First-principles data

Compound & Space group & System & observed & Functional & Remark & Result \\
\hline
AgCrSeTe & R3m & at 4 GPa & - & PBEsol & - & V/N 21.9 A^3/atom \\
RuNiSn8 & I-4c2 & - & - & SevenNet-0 (machine-learned potential) & - & compression modulus 65 GPa \\
Ba2MnHgS4 & P4/mmm & +3% shear strain between [100] and [001] & - & PBE & - & density of states N(E) averaged over approximately EF ± 0.2 eV 0.240 states/eV per atom; spin polarization ratio near the Fermi energy -71.30 %; largest local spin magnetic moment μ_spin 3.656 μB; strain-induced change in total energy 0.269 meV per atom; shear stress σs 0.099 GPa \\
Cd5S2Se2Te & I-4m2 & at 1 GPa & - & PBEsol & - & (V − V0)/V0 -1.792 % \\
Mn4H5 & P-42m & - & - & PBE & - & formation energy per atom 0.09 eV/atom \\
MnAuNiIn & P42/mmc & - & - & LDA & doubtful: it includes the strain energy of another functional's geometry & total-energy difference E − E(ordered F-43m) 31.31 meV per atom \\
hydrogen selenide & P42nm & - & - & r²SCAN+D3(BJ) & doubtful & harmonic mean of the directional hole effective masses 0.997 mₑ \\
Li3Cl2Br & P-6m2 & - & - & PBE & doubtful & harmonic mean of the directional hole effective masses 0.840 mₑ \\
GaSnB2 & R-3m & at 7.5 GPa & - & PBE & - & density of states N(E) averaged over approximately EF ± 0.2 eV 0.375 states/eV per atom; average Fermi velocity 11.74 10⁵ m/s \\
WV6N7 & R-3 & - & - & PET-OMat-S (machine-learned potential) & - & formation energy per atom -0.90 eV/atom \\
manganese telluride & P63/mmc & - & MnTe (NiAs type, P63/mmc): ordered moment = 5 μB (for Mn) & revPBE & doubtful: it relaxed to a cell whose proportions differ from the given one's by over 8% & N(EF) 0.557 states/eV per atom; average Fermi velocity 4.830 10⁵ m/s; spin polarization ratio near the Fermi energy 25.08 %; largest local spin magnetic moment μ_spin 3.947 μB \\
Fe6PtGe & P4/mmm & -2.4% [001] uniaxial strain, lateral dimensions fixed & - & SevenNet-l3i5 (machine-learned potential) & doubtful: it relaxed to a cell whose proportions differ from the given one's by over 8% & strain-induced change in total energy 4.087 meV per atom; uniaxial normal stress (compression negative) -4.355 GPa \\
rocksalt tin selenide & - & uniaxial strain ε = +1.5% along [001] & - & LDA & - & strain-induced change in total energy 2.779 meV per atom; uniaxial normal stress (compression negative) 2.169 GPa \\
VTaC2 & P4/mmm & - & - & optB86b-vdW & - & compression modulus 317 GPa \\
PtNi3Sn2Si2 & Pm & - & - & PBE & - & density 8.926 g/cc; mean nearest-neighbor separation 2.412 Å; cell parameter a 5.958 Å; b-axis lattice constant 3.477 Å; unit-cell edge length c 5.971 Å; ∠(a, c) of the conventional cell 90.37 degrees \\
TiTa & Cmmm & +2% (001) biaxial strain & - & EAM (force field) & without LO-TO splitting & maximum zone-center phonon frequency (no LO-TO splitting) 244 cm^-1 \\
Pb2SnTiO6 & R3m & uniaxial strain ε = -0.8% along [0001] & - & PBE & - & average Poisson strain 0.155 % \\
magnesium silicide & Fm-3m & - & volume = 21.34 Å³/atom (diffraction) & MS2 & - & V/N 21.0 A^3/atom \\
ScSbSeTe2 & - & two-dimensional crystal & - & HSEsol & - & theoretical energy band gap 1.52 eV \\
ZnSiS3 & R3c & uniaxial strain ε = +1% along [0001] & - & PBE & - & V/N 17.4 A^3/atom \\
zirconium trichloride & P63/mcm & - & - & rev-vdW-DF2 & doubtful: the average over energy may be far from the value at the Fermi level itself, and can even change the other way & density of states N(E) averaged over approximately EF ± 0.2 eV 0.388 states/eV per atom \\
WTaO4 & I-4m2 & at 12 GPa & - & r2SCAN & - & density of states N(E) averaged over approximately EF ± 0.2 eV 0.196 states/eV per atom \\
MgZnO2 & R-3m & +2.4% uniaxial strain along [0001] & - & PBE & - & average Poisson strain -0.495 % \\
Ge4SSe2Te & Pm & -0.5% (001) biaxial strain & - & rev-vdW-DF2 & - & theoretical energy band gap 0.53 eV \\
tin telluride & Fm-3m & with the lattice vectors of GeTe & unstrained SnTe (rock salt, Fm-3m): zone-centre TO phonon = 3.2 meV (4 K) & PBE & without LO-TO splitting & maximum zone-center phonon frequency (no LO-TO splitting) 98 cm^-1 \\
TaNb2P3 & Cm & ordering with Cm symmetry, 42% of pairs unlike & - & PBEsol & - & density of states N(E) averaged over approximately EF ± 0.4 eV 0.224 states/eV per atom; energy measured from that of the Cm ordering with an unlike-pair fraction of 25% -0.357 meV per atom \\
PtTaRu2 & Fm-3m & - & - & SCAN & - & density of states N(E) averaged over approximately EF ± 0.2 eV 1.170 states/eV per atom; average Fermi velocity 3.077 10⁵ m/s \\
Si2GeSn & P-4m2 & -1% (001) biaxial strain & - & PBEsol & - & cell parameter a 4.034 Å; unit-cell edge length c 5.829 Å; density 4.332 g/cc; mean nearest-neighbor separation 2.458 Å; minimum first-shell coordination distance d_min of Si 2.426 Å; distance from silicon to the furthest atom in its first coordination sphere 2.554 Å \\
Zn2GaAl3 & Pmmm & at 3 GPa & - & revPBE & - & density of states N(E) averaged over approximately EF ± 0.2 eV 0.381 states/eV per atom \\
ZrSi2GeO8 & P-1 & - & - & LDA+U & - & electron effective mass 0.58 mₑ \\
platinum diarsenide & C2/c & - & - & LDA & - & electron effective mass 0.11 mₑ \\
SnGeSi5C5 & Cm & +2% (001) biaxial strain & - & r²SCAN+rVV10 & - & density of states N(E) averaged over approximately EF ± 0.4 eV 0.146 states/eV per atom \\